According to HSE06 hybrid DFT, As$_2$GaMnO$_8$ in No. 5 has an elastic modulus E at the HSE06 level of 50 GPa, a shear modulus of 22.6 GPa, a HSE06 bulk modulus of 21 GPa and a Poisson ratio ν of the polycrystalline aggregate of 0.099.
According to HSE06 hybrid DFT, rutile GeO$_2$ has an elastic modulus E at the HSE06 level of 377 GPa, a HSE06 shear modulus G of 151 GPa and a K of 253 GPa. Experimentally, it has a Young's modulus of 378 GPa (tetragonal), a shear modulus of 150 GPa (tetragonal) and a bulk modulus of 250 GPa (rutile type).
According to HSE06 hybrid DFT, BBa$_2$Be$_2$C$_6$KO$_{18}$ in No. 122 has an elastic modulus E at the HSE06 level of 64 GPa, a shear modulus of 25 GPa, a K of 48 GPa, a G$_{min}$ of 10.4 GPa and a ratio of minimum linear compressibility to volume compressibility of -0.30 %.
At the HSE06 hybrid DFT level, C$_3$K$_4$O$_{11}$U in No. 15 shows an elastic modulus E at the HSE06 level of 36 GPa, a shear modulus of 14 GPa, a K of 29 GPa, a G$_{min}$ of 10.2 GPa and a ratio of minimum linear compressibility to volume compressibility of 19.2 %.
At the HSE06 hybrid DFT level, AlB$_2$O$_8$V$_2$ in No. 14 shows an elastic modulus E at the HSE06 level of 279 GPa, a HSE06 shear modulus G of 110 GPa and a K of 196 GPa.
According to HSE06 hybrid DFT, O$_3$SiZn ilmenite has an elastic modulus E at the HSE06 level of 207 GPa, a HSE06 shear modulus G of 78 GPa and a K of 210 GPa. When it is measured, the bulk modulus is 216 GPa (powder, static compression to 12 GPa).
According to HSE06 hybrid DFT, MgBe3TiB3P3O18 in P-6c2 has an elastic modulus E at the HSE06 level of 197 GPa, a HSE06 shear modulus G of 77 GPa, a HSE06 bulk modulus of 153 GPa and a specific Young's modulus of 72.8 GPa cm³/g.
According to HSE06 hybrid DFT, Al$_2$O$_5$Si in No. 63 has an elastic modulus E at the HSE06 level of 329 GPa, a HSE06 shear modulus G of 130 GPa, a HSE06 bulk modulus of 239 GPa and a maximum directional Young's modulus of 451 GPa. Experimentally, Al2O5Si (sillimanite, Pnma) has a Young's modulus of 235.9 GPa, a shear modulus of 95.1 GPa (single crystal, Voigt average from single-crystal constants, Brillouin scattering) and a bulk modulus of 166.4 GPa (single crystal, Reuss average of single-crystal stiffnesses, Brillouin scattering).
At the HSE06 hybrid DFT level, TiB4O8 in Pnma shows an elastic modulus E at the HSE06 level of 315 GPa, a HSE06 shear modulus G of 128 GPa and a K of 197 GPa.
According to HSE06 hybrid DFT, baddeleyite-type NOTa has an elastic modulus E at the HSE06 level of 378 GPa, a HSE06 shear modulus G of 147 GPa, a HSE06 bulk modulus of 299 GPa and an acoustic impedance Z of 73.8 MRayl.
According to HSE06 hybrid DFT, B$_2$Be$_4$Mn$_2$O$_{11}$ in No. 9 has an elastic modulus E at the HSE06 level of 358 GPa, a HSE06 shear modulus G of 147 GPa, a HSE06 bulk modulus of 213 GPa and a specific Young's modulus of 91.8 GPa cm³/g.
According to HSE06 hybrid DFT, MnAl(AsO4)2 in P21212 has an elastic modulus E at the HSE06 level of 45 GPa, a shear modulus of 20.4 GPa, a HSE06 bulk modulus of 18 GPa and a Poisson ratio ν of the polycrystalline aggregate of 0.092.